DFT results

Task: estimate the MACE-MPA-0 (machine-learned potential) result for As3AlN3P (#156).
Answer: volume 18.3 Å³/atom

Task: estimate the HISS result for In5As3Sb2 (R3m).
Answer: volume 30.4 Å³/atom

Q: What does DFT (PBEsol) give for BaMgIn3 (#119) (-1% equibiaxial strain in (001))?
A: The volume is 28.2 Å³/atom.

Task: estimate the rMS-RPBEl result for Hf2NbPt (#225).
Answer: volume 18.1 Å³/atom

Task: estimate the DFT (r2SCAN) result for LaCuNiP2 (#119).
Answer: volume 16.5 Å³/atom

Task: estimate the r²SCAN+D3(BJ) result for Lu2PbF2 (#166).
Answer: volume 19.5 Å³/atom

Task: estimate the AM05 result for AuPd4In (#156).
Answer: volume 15.9 Å³/atom

Task: estimate the DFT (LDA) result for HfO2 (P42/nmc) (+4.5% uniaxial strain along [001]).
Answer: volume 10.9 Å³/atom
When unstrained HfO2 (P21/c) is measured, the volume is 11.53 Å³/atom (diffraction).

Task: estimate the SCAN result for MgVSn (#129) (4 GPa).
Answer: volume 18.4 Å³/atom

Task: estimate the AM05 result for Mg4ZnSe5 (R-3m).
Answer: volume 19.9 Å³/atom

Q: What does DFT (PBEsol) give for ZrRhPdAu (#47)?
A: The volume is 15.9 Å³/atom.

Task: estimate the r²SCAN+SOC result for LaRh2Si2N (#139) (+3% equibiaxial strain in (100)).
Answer: volume 16.3 Å³/atom

Q: What does PET-OMAD-S (machine-learned potential) give for GaSc4InN6 (P3m1)?
A: The volume is 11.1 Å³/atom.

Task: estimate the SCAN result for InNiSb (#216).
Answer: volume 19.7 Å³/atom

Q: What does DFT (LDA) give for aluminum diboride (#191) (under uniaxial strain of +1.2% in the [11-20] direction)?
A: The volume is 8.4 Å³/atom.

Task: estimate the r²SCAN+SOC result for Pt2AgAu (#10).
Answer: volume 16.1 Å³/atom